{"formula": "InAlN2", "sg": "No. 156", "case": "-1% isotropic strain within the (0001) plane", "xc": "PBEsol", "atomic volume [Å^3/atom]": 13}
{"formula": "SrScC4", "sg": "C2/m", "xc": "PET-OMat-S (machine-learned potential)", "atomic volume [Å^3/atom]": 15}
{"formula": "Si4Ge3Sn", "sg": "Pm", "case": "-1% biaxial strain in the (001) plane", "xc": "GFN1-xTB (tight binding)", "atomic volume [Å^3/atom]": 24}
{"formula": "WRe", "sg": "No. 221", "xc": "LDA", "atomic volume [Å^3/atom]": 15}
{"formula": "Ti3Fe3Sn2", "sg": "No. 187", "xc": "PBEsol", "atomic volume [Å^3/atom]": 15}
{"formula": "Mg2ZnO3", "sg": "No. 12", "case": "ordered, space group C2/m, 44% unlike pairs", "xc": "rigid-ion Morse (force field)", "atomic volume [Å^3/atom]": 9}
{"formula": "MgZn2-type ZrOs2", "case": "at 1.5 GPa", "xc": "PBE", "atomic volume [Å^3/atom]": 17, "lab value": "ZrOs2 (P63/mmc) at ambient pressure: volume 16.57 Å³/atom (diffraction)"}
{"formula": "CaPb3", "sg": "No. 221", "xc": "PBE", "atomic volume [Å^3/atom]": 30, "lab value": "volume 29.25 Å³/atom (diffraction)"}